When Si (Fd-3m) is measured, the band gap is 1.17 eV (diamond cubic, 0 K, literature experimental gap versus temperature). According to LAK, elemental silicon-I has a computed band gap of 1.19 eV.
Experimentally, ZrO2 (monoclinic, P21/c) at ambient pressure has a smallest direct gap of 5.3 eV (electron energy loss spectroscopy). According to HSE06@PBE, fluorite zirconium(IV) oxide (at 4 GPa) has a computed E_g (direct) of 5.659 eV.
According to r2SCAN, HfTa2C3 (space group Immm, no. 71) (-1.5% biaxial strain in the (001) plane) has a D(E) averaged from about 0.2 eV below to about 0.2 eV above E_F of 0.265 states/eV per atom, an energy relative to the unstrained structure of 11.28 meV atom⁻¹ and an average in-plane stress (σ_xx + σ_yy)/2 (tensile > 0) of -10.78 GPa.
At the LDA+U level, Mg4ZrSnO8 (space group P2/m, no. 10) shows a directionally averaged hole effective mass (harmonic mean) of 1.450 m_e.
At the LDA (VWN) level, Sr2Ta2Ir4Ga (space group C2/m, no. 12) shows a D(E) averaged from about 0.2 eV below to about 0.2 eV above E_F of 0.510 states/eV per atom.
As measured, Ga2O3 (C2/m) at ambient pressure has a volume of 10.44 Å³/atom (273 K, diffraction). At the PBEsol level, corundum-type gallium sesquioxide (at 15 GPa) shows an atomic volume of 9.2 Å3/atom.
At the PBEsol level, In3GaP4 (space group Amm2, no. 38) (+3.38% shear strain between [100] and [010]) shows a mean distance to the closest neighbouring atom of 2.453 Å, a shortest P–neighbor distance in the first coordination shell of 2.389 Å and a distance from phosphorus to the furthest atom in its first coordination sphere of 2.563 Å.
According to HSEsol, FeAs2S4 (space group Pnma, no. 62) (at 3 GPa) (remark: doubtful) has a computed E_g (direct) of 1.821 eV.
At the TPSS level, ScAlN2 (space group R-3m, no. 166) (+1% biaxial strain in the (11-20) plane) (remark: doubtful) shows a CBM effective mass of 0.37 m_e.
Experiment gives V2CP (P63/mmc) a density of 5.38 g/cm³ (theoretical density from lattice parameters). At the PBE level, V2CP (space group P4/mmm, no. 123) shows a calculated density of 5.222 g cm⁻³, a mean distance to the closest neighbouring atom of 2.254 Å, a cell length a of 3.197 Å, a c-axis lattice parameter of 4.508 Å and a mean P-site bond distance (CN = 6) of 2.258 Å.
At the GLLB-SC level, Pb2AlTaO6 (space group P4/mmm, no. 123) (-1% biaxial strain in the (001) plane) (remark: doubtful) shows a directionally averaged hole effective mass (harmonic mean) of 0.682 m_e.
According to PET-OMat-S (machine-learned potential), TiCrC2 (space group R-3m, no. 166) (-1.2% uniaxial strain along [0001]) has a frequency of the lowest Γ-point optical mode (negative values denote imaginary frequencies) of 146.5 1/cm.
At the r2SCAN level, WMo3Te8 (space group Imm2, no. 44) (at 4.5 GPa) shows a computed band gap of 0.65 eV.
At the PBE level, Sn3Si7C2 (space group P3m1, no. 156) (at 2 GPa) shows a computed band gap of 0.00 eV.
At the rev-vdW-DF2 level, WMoSe3Te (space group P3m1, no. 156) shows a cell length a of 3.359 Å, a c-axis lattice parameter of 26.64 Å, a calculated density of 8.220 g cm⁻³ and a mean distance to the closest neighbouring atom of 2.579 Å.
According to PBEsol, a two-dimensional crystal of Ge2MoCrTe6 (-2% biaxial strain in its plane) has a D(E) averaged from about 0.2 eV below to about 0.2 eV above E_F of 0.288 states/eV per atom, a spin polarization near E_F of 11.05 % and a highest spin magnetic moment among all atomic sites of 3.167 Bohr magnetons.
According to PBE, ScYGaN3 (space group P3m1, no. 156) has an atomic volume of 12.1 Å3/atom.
At the HSE06 level, hafnium(IV) silicate (HfSiO4) (space group C2/m, no. 12) (on the lattice of HfTiO4) shows a computed E_g (direct) of 5.662 eV.
At the PBE level, Ge2Si (space group I4/mmm, no. 139) shows an atomic volume of 18.7 Å3/atom.
According to MACE-MPA-0+D3(BJ) (machine-learned potential), InScO3 (space group R32, no. 155) (remark: without LO-TO splitting) has a maximum zone-center phonon frequency (no LO-TO splitting) of 606 1/cm.
At the EAM (force field) level, Cu3Al (space group P4/mmm) (-4.5% uniaxial strain along [001]) (remark: without LO-TO splitting) shows a maximum zone-center phonon frequency (no LO-TO splitting) of 317 1/cm.
According to PBEsol, Ge3Si3C (space group Cm, no. 8) has a cell length a of 12.33 Å, a b of 3.681 Å, a c-axis lattice parameter of 11.17 Å, a calculated density of 4.137 g cm⁻³, a mean distance to the closest neighbouring atom of 2.139 Å and an angle β between the conventional lattice vectors a and c of 95.46 deg.
When unstrained TaMn2 (P63/mmc) is measured, the volume is 13.26 Å³/atom (diffraction). At the MACE-MPA-0 (machine-learned potential) level, TaMn2 Laves phase (-1% biaxial strain in the (10-10) plane) shows an atomic volume of 12.9 Å3/atom.
At the r2SCAN level, CrMnTe2 (space group Pmma, no. 51) (started as Pmc21) (remark: doubtful: it relaxed to a cell whose proportions differ from the given one's by over 8%) shows an atomic volume of 24.4 Å3/atom.